## Ba3In2P4(101) surface (C2/c), In-terminated, with P beneath
r2SCAN+rVV10 results
isotropic surface stress f (tensile positive): 0.3 N/m

## Ni0.25Mg0.75Ta2O6 (P42/mnm), random alloy
r2SCAN+U results
average volume per atom: 11.4 Å3/atom

## Cs4Mg3H10 (Cmce), copper in an interstitial position, at the chemical potentials of the host's decomposition phases
r2SCAN with HSE06 band edges results
remark: further charges may be stable
E_f(q = +3, EF = E_VBM): -2.47 eV
E_f(q = +2, EF = E_VBM): -1.78 eV
E_f(q = +1, EF = E_VBM): -0.62 eV
E_f(q = 0, EF = E_VBM): 2.52 eV
E_f(q = -1, EF = E_VBM): 6.07 eV

## diamond-cubic Ge, substitutional phosphorus impurity paired with a substitutional sulfur impurity
r²SCAN results
E_bind for (P_Ge–S_Ge) (q = +1) formed from P_Ge (q = +1) + S_Ge (q = 0) (> 0 is attractive): 0.91 eV

## LaSb5O12 (R-3m), antimony vacancy, 6c site (0, 0, 0.35)
r2SCAN with HSE06 band edges results
number of unpaired electrons per defect of charge +2: 1
number of unpaired electrons per defect of charge +1: 0.00
number of unpaired electrons per defect of charge 0: 1
number of unpaired electrons per defect of charge -3: 0.00

## orthorhombic antiperovskite Ca3SiO(001) surface (Pnma), terminated by 2 Ca, with Ca beneath
r²SCAN results
remark: The ionisation energy lies outside the usual range, so it may be wrong
E_surf: 0.86 J/m²

## CoZrF6 (R-3m)
r2SCAN+U results
average volume per atom: 16.5 Å3/atom
experiment: CoZrF6 (R-3): volume 15.07 Å³/atom (diffraction)

## diamond cubic Si, substitutional boron impurity paired with a substitutional indium impurity
HSE results
remark: shallow levels aren't counted
highest stable charge state: 0 e
lowest charge at which the defect is stable: -2 e

## wolframite-type InVO4, tin on the indium site
r2SCAN with HSE06 band edges results
remark: further charges may be stable
(1+/0) CTL above the VBM: 2.69 eV
(1+/0) CTL below the CBM: 0.35 eV

## Sr3MgPtO6 (R-3c), lithium on the magnesium site
r2SCAN with HSE06 band edges results
remark: further charges may be stable
(0/1−) CTL above the VBM: 0.98 eV
(0/1−) CTL below the CBM: 3.51 eV

## Cu2BeSiTe4 (I-42m), nickel on the copper site, optimal growth conditions for forming the defect
r2SCAN+rVV10 with HSE06 band edges results
formation energy ΔEf with the Fermi level at the center of the bandgap: 1.35 eV

## AgBiSCl2 (Cmcm), bismuth on the silver site
r2SCAN with HSE06 band edges results
remark: further charges may be stable
full width at half maximum of the emission band at room temperature for hole capture at charge +1: 0.54 eV

## rhombohedral LaFeO3(10-11) surface, terminated by half a layer of LaO, with O beneath
r2SCAN+U results
surface relaxation Δz of the outer La atoms (relative to the slab center, outward positive): -0.07 angstrom
surface relaxation Δz of the outer O atoms (relative to the slab center, outward positive): -0.32 angstrom

## CaGaSn(0001) surface (P63/mmc), terminated by half a layer of Ca, with Sn beneath
r²SCAN results
E_surf: 0.76 J/m²

## R-Nb2O5, chromium on the niobium site
HSE results
full width at half maximum of the emission band at room temperature for hole capture at charge -1: 0.72 eV

## MgIn2SnAs4 (I-42m), indium vacancy
r2SCAN+rVV10 with HSE06 band edges results
remark: further charges may be stable
number of unpaired electrons per defect of charge +1: 0.00
number of unpaired electrons per defect of charge 0: 1
number of unpaired electrons per defect of charge -3: 0.00

## VAl10(100) surface (Fd-3m), terminated by half a layer of Al, with 2 Al beneath
r²SCAN results
E_surf: 1.28 J/m²

## 4H-SiC, boron on the carbon site paired with gallium on the silicon site
r²SCAN results
E_bind for (B_C–Ga_Si) (q = 0) formed from B_C (q = 0) + Ga_Si (q = 0) (> 0 is attractive): 0.90 eV
E_bind for (B_C–Ga_Si) (q = -1) formed from B_C (q = 0) + Ga_Si (q = -1) (> 0 is attractive): 0.37 eV
E_bind for (B_C–Ga_Si) (q = -2) formed from B_C (q = -1) + Ga_Si (q = -1) (> 0 is attractive): -0.82 eV

## ordered Ga0.5Al0.5Te0.5S0.5 (P3m1)
r2SCAN+rVV10 results
theoretical energy gap: 1.26 eV

## ordered Hf0.5Zr0.5O2 (Pc), tungsten on the hafnium site paired with a zirconium vacancy, ordered arrangement of the alloy atoms
r²SCAN results
remark: a level of W_Hf–v_Zr may be missing
(0/2−) CTL above the VBM: 0.79 eV
(2−/3−) CTL above the VBM: 3.05 eV
(3−/4−) CTL above the VBM: 3.69 eV

## Hf2PdSb3(100) surface (P-4m2), terminated by half a layer of HfSb2, with HfPdSb beneath
r²SCAN results
E_surf: 1.25 J/m²

## stannite Cu2ZnSiTe4, Cu_Zn + Zn_Cu antisite pair, charge: 0
r2SCAN+rVV10 results
close anti-site pair energy: 0.16 eV

## olivine-type Mg2GeSe4, nitrogen on the selenium site, 4c site (0.07, 0.25, 0.75)
r2SCAN with HSE06 band edges results
remark: further charges may be stable
number of unpaired electrons per defect of charge 0: 1
number of unpaired electrons per defect of charge -1: 0.00

## CoGa3 (P42/mnm), dilute Se solute
r²SCAN results
remark: it replaces Co
dissolution energy at saturation: 2.18 eV
volume change: 11.4 Å³ per solute atom